Simulation summary

crystal, symmetry, system, method, remark, result, experiment
Na₃HfF₈, Cmcm, biaxially strained by -4.5% in the (010) plane, DFT (PBE), -, energy difference ΔE with respect to the unstrained lattice 17.21 meV/atom; mean biaxial stress (tension positive) -3.713 GPa, -
CoGe₃Ni₂Si₃, I4̄m2, -, DFT (PBEsol), -, density 6.384 g/cm^3; average nearest-neighbor distance 2.367 Å; a-axis length 3.891 Å; unit cell dimension c 16.45 Å; average distance from the Ge site to its 4 nearest neighbors 2.380 Å, -
WZrSe3Te, P3m1, on the lattice of WMoSe3Te, SCAN, -, density of states within about 0.2 eV of the Fermi energy 0.316 states/eV per atom, -
GaB2N2Sb, Cm, -, HSE06@PBE, -, "calculated direct gap E_g,dir 0.500 eV", -
Zr₃Nb₂Cr₃N₈, Pm, -, hybrid DFT (HSE06), -, calculated band-gap energy 0.00 eV, -
rock-salt CaSe, Fm-3m, -, GLLB-SC, -, "calculated direct gap E_g,dir 5.059 eV", smallest direct gap 4.9 eV
MgMnBr₄, -, freestanding sheet, DFT-LDA, -, conduction band minimum below the vacuum level 4.69 eV, -
orthorhombic Sb2Se3, Pnma, -, PBE+D3(BJ), -, directionally averaged hole effective mass (harmonic mean) 0.418 m_0, -
Hf₃SnS₈, P3̄m1, -, r2SCAN+rVV10, -, "calculated direct gap E_g,dir 1.968 eV", -
HfTaCSi, R3m, biaxially strained by +2.4% in the (0001) plane, DFT (PBE), -, a-axis length 3.284 Å; unit cell dimension c 19.42 Å; density 10.98 g/cm^3; average nearest-neighbor distance 2.361 Å; minimum first-shell coordination distance d_min of C 2.225 Å; maximum first-shell bond length around carbon 2.281 Å, -
K2NaMnF6, I4/mmm, -2.4% biaxial strain in the (001) plane, DFT (PBE), -, magnetization M 0.40 μ_B/atom, -
KCoF3, P4/mmm, -, MS2, -, magnetization M 0.00 μ_B/atom, -
AuAlZr₂O₆, Pmm2, -, SevenNet-0 (machine-learned potential), -, lowest optical phonon frequency at Γ (imaginary shown as negative) 19.14 cm^-1, -
rocksalt TiC, -, -, DFT (PBE), -, mean atomic volume 10.2 Å³ per atom, volume 10.13 Å³/atom (diffraction)
NbVN₂, P3m1, -, DFT-LDA, doubtful: it includes the strain energy of another functional's geometry, formation enthalpy -1.09 eV atom⁻¹, -
Ga₄B₂N₃P₃, P3m1, -, DFT-LDA, doubtful: it includes the strain energy of another functional's geometry, formation enthalpy -0.26 eV atom⁻¹, -
SnO, Pmn21, -2.4% biaxial strain in the (010) plane, rVV10, without LO-TO splitting, top zone-centre optical mode 458 cm^-1, -
CrTaO₄, Cmmm, using the CrVO₄ cell parameters, DFT (PBEsol), -, density of states within about 0.2 eV of the Fermi energy 0.218 states/eV per atom; spin polarization near the Fermi level 70.62 %; maximum local spin moment 2.533 μ_B, -
ThAl, Cmcm, +3.6% uniaxial strain along [100], AM05, -, density of states within about 0.2 eV of the Fermi energy 0.992 states/eV per atom; average Fermi velocity 3.579 10⁵ m/s; energy difference ΔE with respect to the unstrained lattice 5.822 meV/atom; axial stress under uniaxial loading (tensile positive) 2.268 GPa, -
CsPbF3, R3c, -, PET-MAD-S 1.6 (machine-learned potential), -, formation enthalpy -2.73 eV atom⁻¹, -
NbP, I4₁md, -, DFT (PBEsol), -, elastic constant C44 106.0 GPa; Voigt-Reuss-Hill Poisson ratio ν_VRH 0.265; longitudinal wave velocity of the polycrystalline aggregate 7.319 km s⁻¹; v_t (polycrystal) 4.136 km s⁻¹; Debye temperature from elastic constants 548.9 K, "C44 109 GPa (tetragonal non-centrosymmetric, single crystal, 77 K, ultrasound pulse-echo)"
α-Ge₃N₄, -, under 16 GPa pressure, DFT (PBEsol), -, mean atomic volume 11.5 Å³ per atom, -
CuAl₂, I4/mmm, using the RuAl₂ cell parameters, r2SCAN+rVV10, -, density of states within about 0.2 eV of the Fermi energy 0.393 states/eV per atom; average Fermi velocity 10.29 10⁵ m/s, -
Sn₄S₃Se₅, Cm, "-4.5% biaxial strain in (010), no Poisson relaxation", DFT-LDA, -, energy difference ΔE with respect to the unstrained lattice 38.56 meV/atom; mean biaxial stress (tension positive) -6.698 GPa, -